DFT results

rock-salt SrO (space group Fm-3m) by HSEsol -> volume 16.6 A^3/atom; vs expt.: volume = 17.19 Å³/atom (298 K, diffraction)
cubic Ru4Cu3O12 (space group Im-3) by r2SCAN -> volumetric mass density 6.61 g/cm³, decomposition energy (negative if stable) -6 meV/atom, atomization energy per atom 4.75 eV per atom, N(E_F) 0.25 per eV per atom
orthorhombic ordered K0.5Na2.5As (space group Immm), hydrogen interstitial defect by the study of a defect (r²SCAN+rVV10, against HSE06's band edges) -> defect formation enthalpy at mid-gap E_F under the growth conditions most favourable to the defect 0.50 eV
monoclinic MgSnO4H2 (space group C2/m) by r²SCAN+rVV10 -> E_form -1.92 eV per atom
orthorhombic Ti4BaN4 (space group Cmmm) by r2SCAN (remark: the magnetic order is undecided) -> maximum magnetic moment on an individual atom 0.14 Bohr magnetons, saturation magnetisation μ_0M_s 0.03 T, magnitude of the spin polarisation of the Fermi-level density of states 11 %, energetic preference for ferromagnetism over the lowest-lying alternative ordering 0.3 meV per magnetic atom
MgIr2O6 (space group P42/mnm), (100) surface by r2SCAN -> E_vac − E_F 6.20 eV
α-V2Cu2O7 by r2SCAN -> K_0 81 GPa; vs expt.: V2Cu2O7 (C2/c): bulk modulus = 53.9 GPa (single crystal, single-crystal X-ray diffraction in helium)
monoclinic RhCaO3 (space group P2_1/m) by r2SCAN (remark: the magnetic order is undecided) -> maximum magnetic moment on an individual atom 0.56 Bohr magnetons, saturation magnetisation μ_0M_s 0.21 T, magnitude of the spin polarisation of the Fermi-level density of states 100 %, energetic preference for ferromagnetism over the lowest-lying alternative ordering -1 meV per magnetic atom
UHfC2 (space group R-3m) by r2SCAN -> volume 13.9 A^3/atom
Tl2LaP2S7 (space group C2/m) by HSE06 -> computed direct gap E_g^dir 3.08 eV, computed band gap including spin-orbit coupling 2.98 eV
cubic Rh2Ga2Cu3YO12 (space group Pn-3) by r2SCAN -> volume 9.9 A^3/atom
TiNb6Se13 (space group P21/m) by r²SCAN+rVV10 -> E_form -1.06 eV per atom